Formula; Space group; Case; Theory; Remark; Result; expt.
ZnCdIn₄Se₈; C2; -1% uniaxial strain along [001]; PBEsol; -; "hole mass (harmonic mean over directions) 0.211 m_e; energy relative to the unstrained cell 0.450 meV/atom; uniaxial stress, positive in tension -0.487 GPa"; -
GePSe₃; P2₁/c; -; GLLB-SC; -; hole mass (harmonic mean over directions) 1.186 m_e; -
Na2ClI; R-3m; on the lattice of Ag2ClI; LDA; -; "mean distance to the nearest neighbour 2.765 Å; mean distance from the Na site to its 6 nearest neighbours 2.830 Å"; -
W2Se3S; -; sheet; r²SCAN; -; theoretical smallest direct gap 1.696 eV; -
InGe₂SbS₅; -; sheet, +2.4% biaxial strain in its plane; LDA; doubtful; electron affinity 5.24 eV; -
NaSnN; P6₃mc; -; PET-MAD-S 1.6 (machine-learned potential); -; volume 17.6 Å³/atom; volume = 17.44 Å³/atom (220 K, diffraction)
Cu₄CdZnSn₂S₈; P-42m; -0.5% biaxial strain in the (001) plane; PBEsol; -; strain normal to the (001) plane 0.646 %; -
ordered Sn₀.₄Ge₀.₆Se; C2/m; +1% biaxial strain in the (001) plane; PBEsol; -; "energy relative to the unstrained cell 1.611 meV/atom; mean in-plane stress, positive in tension 1.156 GPa"; -